At the DFT-PBEsol level, BaSr2Si6 [R-3] shows a volume per atom of 23.4 Å3/atom.
At the DFT-HSE06 level, rhombohedral Ca2ScBiO6 [R-3, #148] shows a volume per atom of 13.1 Å3/atom.
At the PET-MAD-S 1.6 (machine-learned potential) level, triclinic In5GaN2P2As2 [P1, #1] shows a volume per atom of 21.6 Å3/atom.
According to DFT (LDA), tetragonal Cs2NaLiSe2 [P-4m2, #115] has a volume per atom of 28.9 Å3/atom.
According to DFT-PBEsol, tetragonal GeTa2C2Sn [I-4m2, #119] has a volume per atom of 17.2 Å3/atom.
At the DFT-r2SCAN level, orthorhombic Cd3HgSSe3 [Amm2, #38] shows a volume per atom of 28.1 Å3/atom.
According to DFT-HSE06, orthorhombic InAl4P3As2 [Imm2, #44] (ε_biax = -1.2% in the (001) plane) has a volume per atom of 22.1 Å3/atom.
At the DFT-HSE06 level, orthorhombic Y2ScInN4 [Cmmm, #65] shows a volume per atom of 13.3 Å3/atom.
According to r2SCAN+rVV10, tialite (aluminium titanate) has a volume per atom of 10.1 Å3/atom.
At the DFT-PBEsol level, hexagonal barium dibromide [P-62m, #189] (ε_[1-100] = -1.5%, uniaxial) shows a volume per atom of 32.4 Å3/atom. In the lab, unstrained BaBr2 (Pnma) shows a volume of 33.90 Å³/atom (diffraction).
According to DFT (LDA), orthorhombic Al4PAsSb2 [Amm2, #38] has a volume per atom of 24.8 Å3/atom.
At the PET-OMat-S (machine-learned potential) level, monoclinic Cs2AuGaH6 [Cm, #8] (remark: doubtful: it relaxed to a cell whose proportions differ from the given one's by over 8%) shows a volume per atom of 22.0 Å3/atom.